DFT results

[DFT-HSE06] 2H-tin disulfide: theoretical band gap = 2.31 eV [experimental value: band gap = 2.17 eV]
[DFT-HSE06] Pt₈CuAg in No. 83: theoretical band gap = 0.00 eV
[DFT (LDA)] NiTeS in P3m1, sheet, 2 layers: theoretical band gap = 0.00 eV
[HSE06+D3] CoAsO₄ in No. 12: theoretical band gap = 4.23 eV
[DFT-HSE06] Ca₃Nb₃Ir₆Al₂Zn in No. 22: theoretical band gap = 0.00 eV
[HSEsol] LaAg3Al in I4mm, (100) surface, 6.4 Å film: theoretical band gap = 0.00 eV
[DFT-PBEsol] Hf3RuZn2, (110) film, about 9 Å thick, with Mn for the outermost Ru: theoretical band gap = 0.00 eV
[r²SCAN+D3(BJ)] AsP₃ in No. 8, ultrathin sheet, 1-layer: theoretical band gap = 2.03 eV
[DFT-r2SCAN] Hf₆In₂N in No. 164: theoretical band gap = 0.00 eV
[DFT-PBEsol] Au₂GaTe₃ in No. 9, (010) surface plane, 6.6-Å-thick slab: theoretical band gap = 0.00 eV
[DFT-HSE06] Ca3AuIn3Ge2 in P-62m: theoretical band gap = 0.00 eV
[DFT-HSE06] V₆Mo in No. 12, (100) surface plane, 4.4-Å-thick slab: theoretical band gap = 0.00 eV
[r²SCAN+SOC] Ag3Cu2Al2 in R3m, (11-20) surface, 7.0 Å film: theoretical band gap = 0.00 eV
[HSE06+D3(BJ)] phosphorus (P) in No. 164, ultrathin sheet, 3 layers thick: theoretical band gap = 1.38 eV [experimental value: P (Cmce): optical gap = 1.15 eV (nanostructure, 2 layers, 77 K, polarised reflectance)]
[LAK] Lu2GeTe in I-42d: theoretical band gap = 0.81 eV
[DFT-HSE06] Zn₂InSb₂ in No. 164, (10-11) surface plane, 13.4-Å-thick slab: theoretical band gap = 0.00 eV